First-principles data

Crystal  Symmetry  Case  expt.  Method  Remark  Result
BiSbO₄  No. 65  +1.6% biaxial strain in the (001) plane  -  DFT-PBEsol  -  harmonic mean of the directional hole effective masses 0.695 m_0; energy relative to the unstrained structure 5.385 meV/atom; average of the two in-plane principal stresses (tension taken as positive) 3.985 GPa
Ba₂TiSnO₆  No. 25  -  -  DFT-r2SCAN  -  computed Eg 2.64 eV
Sb4S3Te3  Cm  -  -  PBE+D3(BJ)  -  crystal density 5.796 g/cm³; mean nearest-neighbour distance 2.762 angstrom; unit-cell edge length a 19.72 angstrom; unit-cell parameter b 4.084 angstrom; unit-cell edge length c 6.970 angstrom; β (conventional cell) 99.58 °
MoSiC₂  No. 156  -  -  MACE-MPA-0 (machine-learned potential)  without LO-TO splitting  highest-frequency Γ mode without LO–TO splitting 714 1/cm
GaAl2Sb3  P3m1  -  -  PBE+D3(BJ)-ATM+SOC  -  mean atomic volume 29.1 Å³/atom
Sr₄V₃RuO₁₂  No. 229  -  -  PBE+U  -  net spin moment 0.05 μB per atom
KLaFeBiO6  F-43m  on the lattice of KLaFeNbO6  -  DFT-PBEsol  -  mean nearest-neighbour distance 2.025 angstrom; ⟨dNN⟩ (Bi site, 6-fold coordination) 2.040 angstrom
TiSnS₄  -  two-dimensional (2D) nanosheet, on the lattice of ZrSnS4  -  DFT-HSE06  -  computed Eg 1.09 eV
ordered Sn₀.₅Si₀.₅O₂  No. 65  +0.5% uniaxial strain along [100]  -  DFT-PBE  without LO-TO splitting  highest-frequency Γ mode without LO–TO splitting 798 1/cm
Ga4As3Sb  Cm  -  -  SevenNet-l3i5+D3(BJ) (machine-learned potential)  -  ΔHf -0.23 eV atom⁻¹
BN  No. 187  +1% uniaxial strain along [11-20], other dimensions held  -  rev-vdW-DF2  -  mean nearest-neighbour distance 1.452 angstrom; smallest first-neighbour distance of nitrogen 1.452 angstrom; largest N–ligand distance in the first coordination shell 1.459 angstrom
CaZn₂NSb  No. 47  -  -  DFT-PBE  -  DOS near EF (about ±0.2 eV) 0.281 states/eV per atom
ordered ZnSe₀.₅Te₀.₅  No. 156  -  -  Stillinger-Weber (force field)  -  mean atomic volume 25.6 Å³/atom
Zr₄CAs₄  No. 139  -3.6% biaxial strain in the (001) plane  -  DFT-HSE06  -  computed Eg 0.00 eV
SrBaHfTiO₆  No. 123  -  -  DFT-r2SCAN  doubtful  harmonic mean of the directional hole effective masses 1.416 m_0
WFe₂Al  No. 225  -  -  DFT-PBEsol  not the ground state  ΔHf -0.25 eV atom⁻¹
orthorhombic Co₂Si  -  -  -  DFT-PBEsol  -  net spin moment 0.14 μB per atom
B2 AlCo  Pm-3m  -  -  SevenNet-0 (machine-learned potential)  without LO-TO splitting  highest-frequency Γ mode without LO–TO splitting 247 1/cm
ordered Hf₀.₅Zr₀.₅O₂  No. 164  +2.25% shear strain between [1-100] and [11-20]  -  PET-OMat-S+D3(BJ) (machine-learned potential)  -  energy relative to the unstrained structure 2.963 meV/atom; σ_shear 3.087 GPa
TaCo₃  No. 166  at 10 GPa  -  DFT-PBEsol  -  dilatation ΔV/V -3.323 %
CaF2  Fm-3m  +1.5% uniaxial strain along [110], other dimensions held  unstrained CaF2 (Fm-3m): smallest direct gap = 12.1 eV (far-UV reflectance)  GW (G0W0@PBE)  -  computed direct band gap 10.71 eV
SrMg₂N₂  No. 99  -1.5% uniaxial strain along [100], other dimensions held  -  DFT-PBEsol  -  frequency of the lowest Γ-point optical mode (negative values denote imaginary frequencies) 60.31 1/cm; orientationally averaged electronic relative permittivity εr,∞ 5.643; polarization-averaged long-wavelength refractive index 2.376
Re₃B  No. 63  -1% uniaxial strain along [100]  -  DFT-r2SCAN  -  DOS near EF (about ±0.2 eV) 0.511 states/eV per atom; energy relative to the unstrained structure 1.708 meV/atom; uniaxial stress (+ tensile, − compressive) -4.734 GPa
Sr₃Zr₂PbO₉  No. 123  -  -  mBJ  -  harmonic mean of the directional hole effective masses 0.626 m_0
LuTaO₄  No. 115  -  -  rSCAN  doubtful: it includes the strain energy of another functional's geometry  ΔHf -3.47 eV atom⁻¹
Ho₃CoSi₂  No. 62  -  -  DFT-PBE  -  mean atomic volume 21.2 Å³/atom
NiCu₂Zn  No. 123  -1% biaxial strain in the (001) plane  -  DFT-PBE  -  computed Eg 0.00 eV
β-TeO₃  -  at 10 GPa  TeO3 (R-3c) at ambient pressure: optical gap = 3.1 eV (at an unstated temperature, by diffuse reflectance)  GW (G0W0@PBE)  -  computed Eg 3.00 eV
YAl₂  No. 227  +1% biaxial strain in the (001) plane  -  DFT-PBEsol  without LO-TO splitting  highest-frequency Γ mode without LO–TO splitting 384 1/cm
ScNbO₄  No. 65  -  ScNbO4 (monoclinic wolframite-type, P2/c): band gap = 4.8 eV (powder, UV-vis diffuse reflectance)  DFT-PBEsol  -  computed direct band gap 2.128 eV
ordered AlSb₀.₂₅As₀.₇₅  No. 215  +3% uniaxial strain along [001], other dimensions held  -  PBEsol+D3(BJ)  -  electron effective mass m* 0.14 m_0
NaLaTi2O6  P4/mmm  -  -  LAK  -  computed direct band gap 2.880 eV